## Co2CuIn4 (space group C2/m)
HSE06 results
magnetization M: 0.48 Bohr magnetons per atom

## double perovskite Ca2CoWO6, spins ferromagnetic
r²SCAN results
magnetization M: 0.30 Bohr magnetons per atom

## EuPdRuGe2 (space group I-4m2)
PBEsol results
magnetization M: 1.38 Bohr magnetons per atom

## Ce2AgAuSi2 (space group P3m1), -3% uniaxial strain along [1-100]
PBEsol results
magnetization M: 0.31 Bohr magnetons per atom

## CuSeO3 (space group P21/m), on the lattice of AgSeO3
HSE06 results
magnetization M: 0.20 Bohr magnetons per atom
measured: unstrained CuSeO3 (Pnma): saturation moment per atom = 0.14 μB (powder, magnetometry)

## Ag2V2TiSe6 (space group P-31m)
r²SCAN results
magnetization M: 0.37 Bohr magnetons per atom

## BaAg2MnO4 (space group I222)
PBEsol results
magnetization M: 0.38 Bohr magnetons per atom

## TaIrCo4 (space group F-43m), -1.5% biaxial strain in the (001) plane
HISS results
remark: doubtful: the cells may be in different spin or electronic states, so their differences needn't come from the stated change
magnetization M: 1.32 Bohr magnetons per atom

## Hg2MnPN4 (space group Fmm2)
LDA results
magnetization M: 0.00 Bohr magnetons per atom

## Mo2VSe2Te4 (space group P3m1), -1% biaxial strain in the (0001) plane
revTPSS results
magnetization M: 0.11 Bohr magnetons per atom

## Mn2Ga5 (space group P4/mbm), -3% biaxial strain in the (001) plane
PBEsol results
magnetization M: 0.56 Bohr magnetons per atom
measured: unstrained Mn2Ga5 (P4/mbm): saturation moment per atom = 0.3871 μB (magnetisation measurement)

## manganese aluminium boride MAB phase, +1% uniaxial strain along [001]
r²SCAN results
magnetization M: 0.19 Bohr magnetons per atom

## copper(II) hexafluorotitanate (space group I4/m)
HSE06 results
magnetization M: 0.12 Bohr magnetons per atom

## BaSrCo4O8 (space group P-3), +1.5% uniaxial strain along [0001]
PBEsol results
magnetization M: 0.00 Bohr magnetons per atom

## CsCrP2S7 (space group C2)
HISS results
magnetization M: 0.27 Bohr magnetons per atom

## BaGdFe4O7 (space group I-4)
TASK results
magnetization M: 1.85 Bohr magnetons per atom

## Rb3RhO4 (space group I4/mmm), on the lattice of Cs3RhO4
AM05 results
magnetization M: 0.25 Bohr magnetons per atom

## SrFeRuO6 (space group P312)
r²SCAN results
magnetization M: 0.64 Bohr magnetons per atom

## BaSrTiRuO6 (space group F-43m), +4.5% uniaxial strain along [111], other dimensions held
HSE06 results
magnetization M: 0.20 Bohr magnetons per atom

## VFeNi2 (space group P4/mmm), +1% biaxial strain in the (001) plane
rev-vdW-DF2 results
remark: doubtful
magnetization M: 0.22 Bohr magnetons per atom

## Co8BC3 (space group C2/m), spins alternating (001) planes
PBEsol results
remark: doubtful
magnetization M: 0.06 Bohr magnetons per atom

## CrNi2Al (space group P42/mmc)
PBEsol results
magnetization M: 0.74 Bohr magnetons per atom

## Ti3Ag3Au (space group Cmmm), -1.6% biaxial strain in the (010) plane
r²SCAN results
magnetization M: 0.12 Bohr magnetons per atom

## CaMnO2 (space group P4/mmm)
SCAN results
remark: not the ground state
magnetization M: 0.90 Bohr magnetons per atom